PET-MAD-S 1.6 (machine-learned potential) run on CrCo (Pnma) finished: atomic volume = 11 Å³ per atom
r2SCAN run on Pd3PtNi6 (Cm), ordering with Cm symmetry, 36% of pairs unlike finished: DOS within ~0.4 eV of EF = 0.876 states/eV per atom, spin polarization near the Fermi level = -64.69 %, largest on-site spin moment = 1.002 Bohr magnetons, ΔE relative to the Pm ordered structure (54% unlike pairs) = -14.02 meV/atom
PBEsol run on CsCdN3O6 (R3) finished: unit cell dimension a = 7.713 Å, unit cell dimension c = 9.369 Å, theoretical density = 3.956 g/cm3, average nearest-neighbor distance = 1.532 Å [experimental value: a = 7.731 Å (295 K, X-ray powder diffraction)]
HSE06 run on Ca2Ni3CuGaSi (P3m1) finished: theoretical bandgap energy = 0.0 eV
EAM (force field) run on FePd2Ni5 (I4/mmm), at 1.5 gigapascals finished: atomic volume = 12 Å³ per atom
r2SCAN+rVV10 run on Nb3MoSe2Te6 (P3m1) finished: atomic volume = 26 Å³ per atom
SevenNet-l3i5 (machine-learned potential) run on Na2Ag2GeSn (P-6m2) finished: elastic constant C44 = 10.62 GPa, Voigt-Reuss-Hill Poisson ratio ν_VRH = 0.351, polycrystalline longitudinal sound velocity = 3.284 km s⁻¹, polycrystalline transverse sound velocity = 1.572 km s⁻¹, Debye characteristic temperature from elastic data = 188.7 K
B3PW91 run on ZnCdTaN3 (Cm) finished: theoretical bandgap energy = 3.0 eV
MACE-MPA-0 (machine-learned potential) run on CsCrTe2 (R3m), -0.5% biaxial strain in the (0001) plane finished: atomic volume = 33 Å³ per atom
PBEsol run on Cs2CuTe2 (C2/m) finished: E_form = -0.6 eV/atom
r2SCAN run on TaNi6Cd (P4/mmm) finished: atomic volume = 12 Å³ per atom
r2SCAN+rVV10 run on Nb2Mo3Se10 (Cm) finished: atomic volume = 21 Å³ per atom
PBEsol run on Hf4ZrN4 (I4/m) finished: lowest zone-centre optic mode frequency (negative when imaginary) = 128.3 cm-1
PBEsol run on PuNTe (P4/nmm), ε_biax = +1% in the (001) plane finished: unit cell dimension a = 3.896 Å, unit cell dimension c = 7.289 Å, theoretical density = 11.58 g/cm3, average nearest-neighbor distance = 2.549 Å, shortest bond length from N to its first coordination sphere = 2.230 Å, maximum distance from N to its first-shell neighbors = 2.230 Å
PBEsol run on Fe3Pt12Cu (P4/mmm) (remark: not the ground state) finished: E_form = -0.2 eV/atom
r2SCAN+D3(BJ) run on C10H10O2S2 (C2/c) finished: theoretical bandgap energy = 3.7 eV
r2SCAN run on Cr2P2O7 (P2_1/c), using the Co2P2O7 cell parameters finished: magnetization M = 0.7 μ_B/atom
SevenNet-l3i5 (machine-learned potential) run on SrPd2GeP (I4mm) (remark: without LO-TO splitting) finished: highest-frequency Γ mode without LO–TO splitting = 233 cm-1
r2SCAN run on COS (R3m), at 2 gigapascals finished: theoretical minimum direct band gap = 5.155 eV
vdW-DF2 run on BiAsTe (Pnma) finished: Hill shear modulus = 10.32 GPa, E_VRH = 25.54 GPa, Voigt-Reuss-Hill Poisson ratio ν_VRH = 0.238, polycrystalline longitudinal sound velocity = 2.201 km s⁻¹, polycrystalline transverse sound velocity = 1.291 km s⁻¹
HSE06 run on In2TiF6 (P-3m1), +1.6% uniaxial strain along [1-100] finished: atomic volume = 17 Å³ per atom
optB88-vdW run on Sc4Au3Zn (P4/mmm) finished: E_form = -0.7 eV/atom
PBEsol run on NaGaGeSe4 (I-4) finished: theoretical bandgap energy = 1.9 eV
HSE06 run on FeCo4Ni8 (C2/m), at 2 GPa finished: DOS within ~0.4 eV of EF = 0.338 states/eV per atom, spin polarization near the Fermi level = -39.64 %, largest on-site spin moment = 3.299 Bohr magnetons